| Crystal | Symmetry | Case | Method | Remark | Magnetic moment [μB/atom] | observed |
|---|---|---|---|---|---|---|
| Sr2NbRuO6 | I4/m | - | vdW-DF | - | 0.1 | - |
| GdAuIn | P-62m | - | PBEsol | - | 2.4 | - |
| FePtNi2 | Pmm2 | - | RPBE | - | 1.2 | - |
| Sr2GdBiO6 | P2_1/c | - | PBE+U | - | 0.7 | - |
| Cu2CdSnO4 | P-3m1 | (0001) biaxial strain, ε∥ = +1.5%, ε⊥ = 0 | PBEsol | - | 0.1 | - |
| D03 Fe3Ga | Fm-3m | on the lattice of Fe3Al | PBE | - | 1.5 | - |
| Ni3Pd | R-3m | - | r2SCAN+rVV10 | - | 0.7 | Ni0.75Pd0.25 (alloy, Fm-3m): saturation moment per atom = 0.59 μB |
| CuZn4O5 | I-4m2 | - | PBEsol | - | 0.1 | - |
| L12 Ni3Pt | Pm-3m | - | PBEsol | - | 0.6 | saturation moment per atom = 0.415 μB (Cu3Au type, 0 K, ordered state) |
| TiCo2Ag | P4/mmm | - | PBEsol | - | 0.2 | - |
| CaMnO3 | I4/mcm | - | vdW-DF-cx | - | 0.0 | - |
| VS2 | - | sheet | PBEsol | doubtful: the smearing may have much effect on the result | 0.3 | - |
| TiCrN2 | P-3m1 | - | rSCAN | - | 0.7 | - |
| SmHfSi | I4/mmm | external pressure of 3 GPa | PBE | - | 2.1 | - |
| Fe2Ni3Zn | P4/mmm | - | LDA | - | 0.0 | - |
| Na2La2Cr3O10 | Immm | - | PBE+U | - | 0.4 | - |
| B2 NiMn | - | [001]–[110] shear strain: +1.5% | LDA | - | 2.1 | - |
| FePt2Ni | P4/mmm | uniaxial strain ∥ [001]: +2% | PBEsol | - | 1.2 | - |
| Li6Mn2GeF18 | P321 | - | PBE+U | - | 0.2 | - |
| TiPt2SeTe5 | P3m1 | with the lattice vectors of HfPt2SeTe5 | PBE+D3(BJ) | - | 0.0 | - |
| Co4Pt3Pd | Pmmm | external pressure of 16 GPa | PBEsol | - | 1.1 | - |
| Sr2Cr2In | C2/c | - | PBE | - | 0.0 | - |
| Ruddlesden–Popper Sr2FeO3F | - | ferromagnetic | PBEsol | - | 0.6 | - |
| MnRu2NiAl4 | Cmmm | - | RPBE | - | 0.3 | - |
| K4MnAuO5 | Cmcm | - | r2SCAN | - | 0.4 | - |
| Ni3Zn | Pm-3m | - | PBE | - | 0.3 | - |
| WVSe4 | P-6m2 | - | PBE+D3(BJ) | - | 0.1 | - |
| ordered Ba0.5Sr1.5VO4 | Cm | - | PBE+U | - | 0.0 | - |
| CoZnOS | P3m1 | biaxial ε∥ = +2.4%, (0001) plane | PBEsol | - | 0.7 | - |
| CoPdCu | P-3m1 | - | WC | - | 0.6 | - |
| FeCoB2 | P2_1/m | - | PBE | - | 0.3 | - |
| VSeTe | - | two-dimensional (2D) nanosheet | PW91 | - | 0.3 | - |